Simulation summary

[MACE-MPA-0 (machine-learned potential)] tetragonal ordered Mg0.5Cd0.25Zn0.25O (#115), biaxially strained by +3% in the (001) plane: atomic volume = 13.5 Å3/atom
[HSE] CaLaRhPd (C2): atomic volume = 23.6 Å3/atom
[B3LYP] tetragonal tantalum arsenide (#109): atomic volume = 17.9 Å3/atom
[r²SCAN] Al3BNP3 (Cm), at 2 GPa: atomic volume = 15.4 Å3/atom
[r2SCAN+D3(BJ)-ATM] orthorhombic HfSnO4 (#47): atomic volume = 12.3 Å3/atom
[MACE-MPA-0 (machine-learned potential)] rhombohedral ordered In0.5Al0.5As0.25Sb0.75 (#160): atomic volume = 31.0 Å3/atom
[PET-OMAD-S (machine-learned potential)] ZnV4GaC2 (P-6m2): atomic volume = 11.5 Å3/atom
[HISS] HfPt (P4/nmm): atomic volume = 18.9 Å3/atom; vs experiment: HfPt (Pm-3m): volume = 16.85 Å³/atom (diffraction)
[r²SCAN] Al3As2Sb (I-4m2): atomic volume = 25.0 Å3/atom
[r2SCAN+D3(BJ)+SOC] orthorhombic Al7Ir (#65): atomic volume = 14.8 Å3/atom
[GGA-PBEsol] trigonal NbWC2 (#157): atomic volume = 11.4 Å3/atom
[SG4] tetragonal AgKSe (#129): atomic volume = 25.2 Å3/atom; vs experiment: volume = 25.84 Å³/atom (diffraction)